Computed values

According to DFT (LDA), rocksalt zirconium nitride(001) surface (Fm-3m) (9.2 Å thick film) has a density of states within about 0.2 eV of the Fermi level of 0.445 states/eV per atom.
According to WC, L10 CoPt(101) surface (P4/mmm) (13.1 Å thick film) has a density of states within about 0.2 eV of the Fermi level of 1.209 states/eV per atom, a spin polarisation near the Fermi level of -66.56 % and a largest spin moment on one atom of 1.986 μB.
At the DFT-PBE level, CNNbTi(110) surface (P4/mmm) (8.7 Å thick film) shows a density of states within about 0.2 eV of the Fermi level of 0.404 states/eV per atom.
According to DFT-PBE, the (11-20) surface of HfGa (P-6m2) (6.2 Å film) has a density of states within about 0.2 eV of the Fermi level of 0.655 states/eV per atom.
At the DFT-r2SCAN level, CN2Ta3(010) surface (Amm2) (4.6 Å thick film) shows a density of states within about 0.2 eV of the Fermi level of 1.008 states/eV per atom.
According to DFT-PBEsol, NiAs-type scandium monotelluride(10-10) surface (7.0 Å thick film) has a density of states within about 0.2 eV of the Fermi level of 0.682 states/eV per atom.
At the DFT-PBE level, NiPtSi(100) surface (I-4m2) (9.7 Å thick film) shows a density of states within about 0.2 eV of the Fermi level of 0.430 states/eV per atom.
According to RPBE, C40 vanadium disilicide(0001) surface (4.2 Å thick film) has a density of states within about 0.2 eV of the Fermi level of 0.787 states/eV per atom.
At the DFT-PBEsol level, PtRh (R-3m) shows a density of states within about 0.2 eV of the Fermi level of 1.682 states/eV per atom and a mean Fermi velocity of 4.350 10⁵ m/s.
According to DFT-PBEsol, CGaTa2 MAX phase(11-20) surface (4.6 Å thick film) has a density of states within about 0.2 eV of the Fermi level of 0.392 states/eV per atom.
At the PBE+D3(BJ) level, Ga2CO (P3m1) shows a density of states within about 0.2 eV of the Fermi level of 0.131 states/eV per atom.
According to DFT (LDA), a sheet of VSe2 (P-3m1) (2 layers) (remark: not the ground state) has a density of states within about 0.2 eV of the Fermi level of 0.768 states/eV per atom and a largest spin moment on one atom of 0.000 μB.
At the WC level, a (110)-oriented film of GaMn (approximately 9 Å thick, {100} in cubic notation, with platinum replacing the outermost gallium) shows a density of states within about 0.2 eV of the Fermi level of 0.647 states/eV per atom, a spin polarisation near the Fermi level of -21.85 % and a largest spin moment on one atom of 3.488 μB.
According to DFT-r2SCAN, ReSiZr (P-62m) has a density of states within about 0.2 eV of the Fermi level of 0.253 states/eV per atom.
At the DFT-PBEsol level, ordered NiGe0.5Si0.5(001) surface (P2_1) (4.6 Å thick film) shows a density of states within about 0.2 eV of the Fermi level of 0.419 states/eV per atom.
At the PBE+D3(BJ) level, a sheet of 3R-NbSe2 (R3m) (1 layer) (remark: doubtful: the k-mesh, or the interpolation on it, may be too coarse) shows a density of states within about 0.2 eV of the Fermi level of 0.884 states/eV per atom.
According to DFT-r2SCAN, hexagonal nickel selenide(10-10) surface (P6_3/mmc) (9.5 Å thick film) has a density of states within about 0.2 eV of the Fermi level of 0.628 states/eV per atom.
At the PBE+D3 level, CSi3(11-20) surface (R3m) (6.8 Å thick film) shows a density of states within about 0.2 eV of the Fermi level of 0.263 states/eV per atom.
According to DFT-r2SCAN, GeSb2Se2Te2 (R-3m) has a density of states within about 0.2 eV of the Fermi level of 0.114 states/eV per atom.
At the DFT-PBEsol level, LiO2Ti(110) surface (P4/mmm) (10.5 Å thick film) shows a density of states within about 0.2 eV of the Fermi level of 0.255 states/eV per atom.
At the DFT-PBE level, L12 PtNi3 (Pm-3m) shows a density of states within about 0.2 eV of the Fermi level of 1.596 states/eV per atom, a spin polarisation near the Fermi level of -69.61 % and a largest spin moment on one atom of 0.696 μB.
At the DFT-r2SCAN level, Al2Ni(001) surface (Immm) (16.0 Å thick film) shows a density of states within about 0.2 eV of the Fermi level of 0.433 states/eV per atom.
According to rev-vdW-DF2, a (10-10) slab of titanium monoselenide (TiSe) (P6_3/mmc) (5.8 Å thick film) (remark: doubtful) has a density of states within about 0.2 eV of the Fermi level of 0.567 states/eV per atom.
According to DFT-PBE, AlMg(001) surface (P2/m) (15.1 Å thick film) has a density of states within about 0.2 eV of the Fermi level of 0.382 states/eV per atom.
According to WC, rhodium (Rh) (Fm-3m) has a density of states within about 0.2 eV of the Fermi level of 1.353 states/eV per atom and a mean Fermi velocity of 5.906 10⁵ m/s.
According to DFT-r2SCAN, C49 hafnium disilicide(110) surface (Cmcm) (7.1 Å thick film) has a density of states within about 0.2 eV of the Fermi level of 0.361 states/eV per atom.
At the DFT-PBEsol level, ordered W0.6Mo0.4(010) surface (Fmmm) (8.9 Å thick film) shows a density of states within about 0.2 eV of the Fermi level of 0.841 states/eV per atom.
According to DFT-r2SCAN, L10 NiPt has a density of states within about 0.2 eV of the Fermi level of 0.996 states/eV per atom, a mean Fermi velocity of 4.247 10⁵ m/s, a spin polarisation near the Fermi level of -61.50 % and a largest spin moment on one atom of 0.887 μB. In experiments on Ni0.5Pt0.5 (alloy, Fm-3m), the ordered moment is 0.28 μB (for Ni, magnetic diffuse neutron scattering).
According to DFT-PBE, a (111)-oriented film of copper (Cu) (about 8 Å thick, with palladium in place of the outermost copper) has a density of states within about 0.2 eV of the Fermi level of 0.410 states/eV per atom.
According to DFT (LDA), ordered Zr0.5Ti0.5Si(100) surface (Pmn2_1) (3.7 Å thick film) has a density of states within about 0.2 eV of the Fermi level of 0.772 states/eV per atom.
According to WC, AuCuSn8(100) surface (C222) (12.9 Å thick film) has a density of states within about 0.2 eV of the Fermi level of 0.469 states/eV per atom.
According to DFT-PBEsol, Al2NbNi(100) surface (I-4m2) (7.6 Å thick film) has a density of states within about 0.2 eV of the Fermi level of 0.915 states/eV per atom.